potassium germanium triiodide (Pm-3m) was studied in LDA, where its ΔH<sub>f</sub> equals -1.1 eV per atom. LiPdGaF<sub>6</sub> (P-31c) (+2% isotropic strain within the (0001) plane) was studied in r2SCAN, where its strain component in the direction normal to (0001) equals -2.496 %. LuGaAl<sub>2</sub>O<sub>6</sub> (R3) (+1.2% isotropic strain within the (10-10) plane) was studied in CHGNet 0.3.0 (machine-learned potential), where its mean atomic volume equals 10 Å^3/atom. Within GFN1-xTB (tight binding), GeSi4C5 (I-4) is found to have a frequency of the lowest Γ-point optical mode (negative values denote imaginary frequencies) of 237.7 cm⁻¹. niobium(V) chloride (P2<sub>1</sub>/c) was studied in PBE (remark: doubtful: it includes the strain energy of another functional's geometry), where its ΔH<sub>f</sub> equals -1.3 eV per atom. Experiment gives NbCl5 (monoclinic, C2/m) a formation enthalpy of -797.5 kJ/mol, or -1.378 eV/atom (298 K). Within PBE, Hg2Ga (P-62m) (remark: doubtful: it includes the strain energy of another functional's geometry) is found to have a ΔH<sub>f</sub> of 0.1 eV per atom. Within r2SCAN, BiPd (Pm-3m) is found to have a mean atomic volume of 21 Å^3/atom. In experiments on BiPd (P63/mmc), the volume is 22.04 Å³/atom (diffraction). Within PBEsol, RbCaInP<sub>2</sub> (P-4m2) (-2.4% isotropic strain within the (001) plane) is found to have a strain component in the direction normal to (001) of 1.355 %.